First-principles data

Al2TeSe, isolated sheet
functional: HSEsol
remark: doubtful
ionization potential (IP): 5.85 eV

H4NF [P63mc], Si substituting for N, 1 in 6
functional: LAK
net spin magnetisation per cell: 1 Bohr magnetons
largest on-site spin moment: 0.160 Bohr magnetons

marcasite-type RuAs2
functional: rSCAN
remark: doubtful
calculated maximum bandgap in the neighbourhood of the Fermi energy: 0.641 eV
calculated occupied-unoccupied gap: 0.641 eV
expt.: band gap = 0.69 eV (powder, temperature-dependent resistivity)

OsZrP [P31m, trigonal]
functional: RPBE
remark: doubtful: the average over energy may be far from the value at the Fermi level itself, and can even change the other way
mean density of states in a window of roughly ±0.4 eV centred on EF: 0.473 states/eV per atom

GeSi6 [Cm, monoclinic]
functional: GGA-PBE
remark: doubtful: it relaxed to a cell whose proportions differ from the given one's by over 8%
calculated maximum bandgap in the neighbourhood of the Fermi energy: 0.587 eV
calculated occupied-unoccupied gap: 0.587 eV

AuMg3, (0001)-oriented film, ~13 Å thick, outermost Mg replaced by Hg
functional: GGA-PBE
mean density of states in a window of roughly ±0.2 eV centred on EF: 0.429 states/eV per atom

TiWO4 [Cmmm, orthorhombic]
functional: GGA-PBE
cell volume per atom: 11.1 A^3/atom

In6Te3Se2S, sheet
functional: GGA-PBE
remark: doubtful: it includes the strain energy of another functional's geometry
E_form: -0.42 eV atom⁻¹

TiSi2, (001)-oriented film, ~11 Å thick, outermost Ti replaced by Ta
functional: GGA-PBE
workfunction: 4.00 eV

Nb3TaC4 [Pm-3m, cubic], neutral Ta monovacancy, simulation box of 32 atoms
functional: WC
mean density of states in a window of roughly ±0.4 eV centred on EF: 0.338 states/eV per atom

InAl5Te3Se3, isolated sheet
functional: r²SCAN
remark: doubtful
ionization potential (IP): 5.91 eV

GaTe [R3m], sheet, 3 layers
functional: PBE+D3(BJ)
remark: doubtful
ionization potential (IP): 4.72 eV
expt.: GaTe (C2/m): ionisation energy = 4.95 eV